r2SCANh gives Ta3O7F in Cmmm, no. 65 (remark: without LO-TO splitting) a highest zone-center phonon of 909 cm⁻¹.
r2SCAN+rVV10 predicts that ordered GaSe0.5S0.5 in P-3m1, no. 164 (remark: without LO-TO splitting) has a highest zone-center phonon of 343 cm⁻¹. When GaSe0.5S0.5 (alloy, layered hexagonal, P63/mmc) is measured, the highest zone-centre phonon is 340 cm⁻¹ (Raman spectroscopy).
r2SCANh gives BiTaO4 in Pnna (remark: without LO-TO splitting) a highest zone-center phonon of 918 cm⁻¹.
r2SCAN+U gives Mg3FeO4 in Pm-3m, no. 221 (remark: without LO-TO splitting) a highest zone-center phonon of 544 cm⁻¹.
HSE06 predicts that thortveitite (Sc2Si2O7) in C2/m (remark: without LO-TO splitting) has a highest zone-center phonon of 1162 cm⁻¹.
r2SCANh gives SrZn2O3 in Cmc21, no. 36 (remark: without LO-TO splitting) a highest zone-center phonon of 582 cm⁻¹.
r2SCAN+rVV10 predicts that BaAu2SiSe4 in C2221, no. 20 (remark: without LO-TO splitting) has a highest zone-center phonon of 415 cm⁻¹.
r2SCANh gives ordered Mg0.5Hg0.5Sn0.5Si0.5P2 in I-4, no. 82 (remark: without LO-TO splitting) a highest zone-center phonon of 472 cm⁻¹.
r2SCANh predicts that scheelite-type strontium molybdate (remark: without LO-TO splitting) has a highest zone-center phonon of 923 cm⁻¹. Experimentally, it has a highest zone-centre phonon of 888 cm⁻¹ (spontaneous Raman).
HSE06 predicts that Sr4Nb2O9 in P21/c, no. 14 (remark: without LO-TO splitting) has a highest zone-center phonon of 815 cm⁻¹.
r2SCAN+U predicts that inverse spinel nickel gallate in Imma, no. 74 (remark: without LO-TO splitting) has a highest zone-center phonon of 727 cm⁻¹.
r2SCAN+rVV10 gives lithium orthotitanate in Cmcm, no. 63 (remark: without LO-TO splitting) a highest zone-center phonon of 769 cm⁻¹.